DFT results

In2Cu (space group P4/mmm)
functional: BEEF-vdW
volume: 23 Å³/atom

Ga2La2TeSe3 (space group Pm)
functional: r2SCAN+SOC
volume: 26 Å³/atom

Ca5S4Se (space group C2/m)
functional: hybrid DFT (HSE06)
volume: 24 Å³/atom

SrNiSeO6 (space group P312), at 4 GPa
functional: SG4
volume: 12 Å³/atom

HfO2 (space group Pca21), -3% uniaxial strain along [010]
functional: PET-MAD-S 1.6 (machine-learned potential)
volume: 11 Å³/atom
observed: unstrained HfO2 (P21/c): volume 11.53 Å³/atom (diffraction)

AgPd2SrBa (space group C2)
functional: hybrid DFT (HSE06)
volume: 26 Å³/atom

Al2Sr3O6 (space group I4/mmm)
functional: optPBE-vdW
volume: 13 Å³/atom

NaAuC2 (space group P4/mmm)
functional: DFT (LDA)
volume: 17 Å³/atom

AgTi2ZrN (space group P4/mmm), +1% strain applied along the [110] axis
functional: hybrid DFT (HSE06)
volume: 15 Å³/atom

SnSi2C3 (space group Imm2)
functional: GAM
volume: 12 Å³/atom

Al2RuZr (space group Cmcm)
functional: DFT (PBEsol)
volume: 17 Å³/atom

ScPtRhIn (space group F-43m)
functional: BEEF-vdW
volume: 18 Å³/atom